{"compound": "CuGaSi2P4", "space_group": "Pc, No. 7", "system": "(010)-oriented surface, slab: large", "method": "the study of adsorption in HSE06+D4 (starting from r2SCAN's structures)", "energy change on hydrogen adsorption using the HSE06 hybrid functional with Grimme's D4 dispersion [eV]": -0.37}
{"compound": "Lu3Bi5O12", "space_group": "I-43m, No. 217", "system": "(110)-oriented surface", "method": "r2SCAN", "specific surface energy [J/m^2]": 0.6}
{"compound": "Er2Au", "space_group": "Pnma, No. 62", "method": "r2SCAN", "shear modulus G [GPa]": 27, "Young's modulus E [GPa]": 71}
{"compound": "Y3AlC3", "space_group": "P63/m", "method": "r2SCAN+rVV10", "shear modulus G [GPa]": 75, "Young's modulus E [GPa]": 185}
{"compound": "Re8B8H", "space_group": "P-6m2, No. 187", "system": "no spin", "method": "r2SCAN", "mass per unit volume [g/cm³]": 15.25, "cohesive energy [eV atom⁻¹]": 6.87, "N(EF) [per eV per atom]": 0.229}
{"compound": "Na7O3(OH)", "space_group": "Cmc21, No. 36", "method": "r2SCAN+rVV10", "cell volume per atom [A^3/atom]": 13}
{"compound": "MgAl2SiC3", "space_group": "Pbca", "method": "r2SCAN", "net spin moment [μ_B/atom]": 0.0}
{"compound": "Li11RhMo6O24", "space_group": "P1, No. 1", "system": "(10-1)-oriented surface", "method": "r2SCAN", "specific surface energy [J/m^2]": 0.4}
{"compound": "Y3Bi2Se", "space_group": "P-3m1, No. 164", "method": "r2SCAN+rVV10", "net spin moment [μ_B/atom]": 0.0}
{"compound": "kyanite (Al2SiO5)", "space_group": "P-1", "method": "HSE06", "calculated minimum direct energy gap [eV]": 7.84, "experiment": "band gap = 9.4 eV (kyanite, 300 K, normal-incidence specular reflectance)"}
{"compound": "anhydrous carnotite (KUVO6)", "method": "r2SCAN", "mass per unit volume [g/cm³]": 4.92, "ΔE vs. competing phases [meV per atom]": -42, "cohesive energy [eV atom⁻¹]": 6.03}
{"compound": "CaTi2O4", "space_group": "Cmcm, No. 63", "method": "r2SCAN", "cell volume per atom [A^3/atom]": 11, "experiment": "volume = 10.87 Å³/atom (diffraction)"}
{"compound": "TiWC2", "space_group": "I41/amd, No. 141", "system": "hydrogen at an interstitial site", "method": "r2SCAN", "binding energy of an extra hydrogen atom to the host lattice [eV]": -1.77, "volume occupied by a single inserted H atom [Å³]": 4.7}
{"compound": "Na6LiAl3Ge2O12", "space_group": "Pc, No. 7", "method": "r2SCAN", "net spin moment [μ_B/atom]": 0.0}
{"compound": "BaW6O12", "space_group": "R-3", "method": "r2SCAN", "net spin moment [μ_B/atom]": 0.0}
{"compound": "NdAgThTe4", "space_group": "P2/m, No. 10", "method": "r2SCAN+rVV10", "mass per unit volume [g/cm³]": 6.68, "ΔE vs. competing phases [meV per atom]": 73}
{"compound": "KLiNb2O4", "space_group": "P-3m1", "method": "HSE06", "calculated VBM–CBM gap [eV]": 2.3}
{"compound": "BiTaO4", "space_group": "C2/c, No. 15", "method": "r2SCAN", "cell volume per atom [A^3/atom]": 13, "experiment": "BiTaO4 (Pnna): volume = 13.72 Å³/atom (diffraction)"}
{"compound": "chalcopyrite CdSiAs2", "space_group": "I-42d, No. 122", "method": "DD-RSH-CAM with spin-orbit coupling", "calculated VBM–CBM gap [eV]": 1.5, "experiment": "band gap = 1.55 eV (chalcopyrite, 298 K, direct)"}
{"compound": "PdTaO4", "space_group": "Cmmm", "method": "r2SCAN", "largest atomic magnetic moment [Bohr magnetons]": 0.52, "magnetisation μ0M [T]": 0.00, "magnetic energy difference ΔE = E_other − EFM (lowest-energy other order) [meV per magnetic atom]": -64}
{"compound": "Ni2CuSi", "space_group": "I4/mmm", "method": "r2SCAN", "shear modulus G [GPa]": 58}
{"compound": "Ti2Si3Se", "space_group": "Cmcm", "method": "r2SCAN", "cell volume per atom [A^3/atom]": 16}
{"compound": "Sc3Ni", "space_group": "Pnma, No. 62", "system": "(210)-oriented surface, no spin", "method": "r2SCAN", "work function Φ [eV]": 3.2}
{"compound": "LiCu3Ti2O6", "space_group": "C2/m, No. 12", "method": "HSE06", "calculated minimum direct energy gap [eV]": 2.66, "mass per unit volume [g/cm³]": 4.83, "ΔE vs. competing phases [meV per atom]": -10}
{"compound": "Ag2HgSnTe2S2", "space_group": "C2", "system": "(100) surface", "method": "r2SCAN+rVV10", "remark": "may be polar", "specific surface energy [J/m^2]": 0.7}
{"compound": "CaPbS2", "space_group": "P4/mmm", "system": "(110) surface", "method": "r2SCAN+rVV10", "specific surface energy [J/m^2]": 0.5}
{"compound": "CaCu2O4", "space_group": "P42/mmc, No. 131", "method": "r2SCAN", "net spin moment [μ_B/atom]": 0.0}
{"compound": "LiMgPO4", "space_group": "R3", "system": "(10-10) surface", "method": "r2SCAN", "specific surface energy [J/m^2]": 1.1}
{"compound": "LaAcCoAlO6", "space_group": "P4/nmm, No. 129", "method": "r2SCAN", "bulk modulus B0 [GPa]": 213}
{"compound": "Li3YSb2", "space_group": "P-3m1, No. 164", "method": "r2SCAN+rVV10", "shear modulus G [GPa]": 37, "Young's modulus E [GPa]": 89}
{"compound": "CoTeSe", "space_group": "P21/c, No. 14", "method": "r2SCAN", "mass per unit volume [g/cm³]": 7.40, "ΔE vs. competing phases [meV per atom]": 8, "cohesive energy [eV atom⁻¹]": 3.42, "N(EF) [per eV per atom]": 0.28}
{"compound": "RbCu2Al3O6", "space_group": "R-3m", "method": "r2SCAN", "bulk modulus B0 [GPa]": 164}